DFT results

Task: estimate the PET-MAD result for the (11-20) facet of Co₄Ga₃Ge (space group R-3m).
Answer: adsorption energy of intact CH₄ from a machine-learned potential, with geometries optimized by the same potential -0.13 eV

Task: estimate the DFT-r2SCAN result for the (10-1) surface of LaMg3Rh (space group P21/m).
Answer: surface energy σ 0.8 J/m^2

Task: estimate the DFT-r2SCAN result for La₂Rh₃Ga (space group R-3m).
Answer: calculated density 9.53 g/cm^3, decomposition energy ΔEd (compound minus competing phases) -22 meV/atom, crystal binding energy relative to isolated atoms 5.37 eV/atom and electronic density of states at the Fermi level N(EF) 0.38 per eV per atom

Task: estimate the r2SCAN+rVV10 result for Hf₂Pb (space group I4/mmm) (NSP calculation).
Answer: mean atomic volume 23 A^3/atom

Task: estimate the DFT-r2SCAN result for the (11-20) surface of Zr5AlSb3 (space group P63/mcm).
Answer: surface energy σ 1.4 J/m^2

Q: What does DFT-r2SCAN give for Magnéli phase Ti₉O₁₇ (remark: the magnetic order is undecided)?
A: The maximum local moment m_max is 0.29 μB, the magnetisation μ0M is 0.04 T, the absolute spin polarisation at the Fermi level is 83 % and the energetic preference for ferromagnetism over the lowest-lying alternative ordering is -2 meV per magnetic atom.

Q: What does DFT-r2SCAN give for the (0001) facet of Ta₆Al₇ (space group R-3m)?
A: The r²SCAN adsorption energy of H is -0.65 eV.

Task: estimate the DFT-r2SCAN result for SmHO (space group F-43m) (remark: 4f moments left out).
Answer: total magnetic moment per atom 0.0 μB/atom

Q: What does optB86b-vdW give for ordered InSe₀.₅S₀.₅ (space group R3m)?
A: The formation energy from the elements is -0.5 eV/atom.

Q: What does DFT-r2SCAN give for Fe₃Pd₁₃ (space group Amm2)?
A: The formation energy from the elements is -0.1 eV/atom.

Q: What does r2SCAN+rVV10 give for Sn₂O₃ (tin sesquioxide) (space group R-3)?
A: The bulk modulus is 40 GPa.

Q: What does DFT-HSE06 give for wurtzite boron phosphide?
A: The valence-band Nv*K* at the HSE06 level is 1.2, the minimum effective mass of holes over all directions at the HSE06 level is 0.40 m_e, the maximum effective mass of holes over all directions with the HSE06 hybrid functional is 0.56 m_e, the HSE06 minimum direct VB1–VB2 splitting near the VBM is 0.03 eV, the assured hole complexity factor calculated with the HSE06 hybrid functional is 1.2 and the assured hole DOS mass mdh calculated with the HSE06 hybrid functional is 0.50 m_e.

Task: estimate the G0W0 with spin-orbit coupling result for K₃GaSe₃ (space group P2₁/c).
Answer: calculated energy gap 4.0 eV

Task: estimate the DFT-r2SCAN result for La₆MgSi₂ (space group P-62m).
Answer: bulk modulus 44 GPa

Q: What does r2SCAN+D4 give for CdMoTeO6 (space group P-421m)?
A: The frequency of the lowest Γ-point optical mode is 44 cm⁻¹, the highest zone-centre vibrational frequency including the LO shift is 979 cm⁻¹ and the out-of-plane ε0 is 7.48.

Task: estimate the DFT-r2SCAN result for a neutral Ni vacancy defect in FeNi₂ (space group Immm) (Ni-rich chemical potentials).
Answer: E_form 1.7 eV

Q: What does r2SCAN+rVV10 give for CuMnGaS₃ (space group C222₁)?
A: The formation energy from the elements is -0.8 eV/atom.

Q: What does DFT-r2SCAN give for the (01-13) surface of NaCu3Sb2 (space group P-3m1)?
A: The surface energy σ is 0.6 J/m^2.

Experiment gives CoF2 (P42/mnm) a density of 4.46 g/cm³ (tetragonal) and a cohesive energy of 4.37 eV per atom (heats of formation).
Q: What does DFT-r2SCAN give for rutile cobalt(II) fluoride?
A: The calculated density is 4.65 g/cm^3 and the crystal binding energy relative to isolated atoms is 4.41 eV/atom.

Q: What does G0W0 with spin-orbit coupling give for CdZnTe2 (space group P-4m2)?
A: The calculated energy gap is 1.8 eV.

Q: What does the study of a defect (r2SCAN+rVV10, against HSE06's band edges) give for a Sb dopant on a Ge site in PdGeS₃ (space group C2/m)?
A: The defect formation energy for a midgap Fermi level, minimized over the allowed atomic chemical potentials is 1.09 eV.

Task: estimate the a hybrid's calculation of manganese's light (HSE06 ΔSCF on r2SCAN+U's structure, scaled to measurement) result for Tl₂Zn₃F₈ (space group R-3m).
Answer: Mn²⁺ emission energy 1.977 eV

Q: What does DFT-HSE06 give for MgHf2O5 (space group Cmcm)?
A: The formation energy from the elements is -3.4 eV/atom.

Task: estimate the r2SCAN+rVV10 result for Sr₃SbAs₂ (space group P-62m).
Answer: calculated density 4.51 g/cm^3, decomposition energy ΔEd (compound minus competing phases) 21 meV/atom and crystal binding energy relative to isolated atoms 3.69 eV/atom